formula & space group & case & functional & remark & work function φ [eV] & experiment \\
\hline
(100) ordered Ta$_{0.5}$Nb$_{0.5}$N surface & Imm2, #44 & 8.7 Å thick film & PBE & - & 4.7 & - \\
NiNb$_2$S$_5$ & Cmcm, #63 & two-dimensional crystal, 1L & PBE & - & 5.5 & - \\
CoPt2Ni & Pmmm & (110) surface, 6.4 Å film & PBEsol & - & 5.4 & - \\
niobium dioxide & - & neutral oxygen vacancy (VO) in a sheet, with +1% equibiaxial in-plane strain applied to a 36-atom cell & PBEsol & doubtful & 6.8 & - \\
(010) IrGe surface & Pnma, #62 & 5.3 Å thick film & r2SCAN & - & 4.9 & - \\
(110) B2 nickel monoaluminide surface & - & 12.3 Å thick film & PBE & - & 4.8 & work function = 4.8 eV (single crystal, (110) face) \\
(0001) MoRu$_3$ surface & P6$_3$/mmc, #194 & 8.6 Å thick film & LDA & - & 5.0 & - \\
(110) MgAgAs-type hafnium nickel tin surface & - & 8.6 Å thick film & PW91 & - & 3.9 & - \\
(010) PdNiSi$_2$ surface & P2$_1$/m, #11 & 6.8 Å thick film & PBEsol & - & 4.8 & - \\
(0001) Ru$_3$Ga surface & P6$_3$/mmc, #194 & 8.7 Å thick film & RPBE & - & 4.5 & - \\
Ba2Sn & Pnma & (010) surface, 5.7 Å film & PBE & - & 2.0 & - \\
GeYSbTe4 & - & neutral Sb-on-Y antisite in a sheet, 28-atom cell & LDA & doubtful & 4.3 & - \\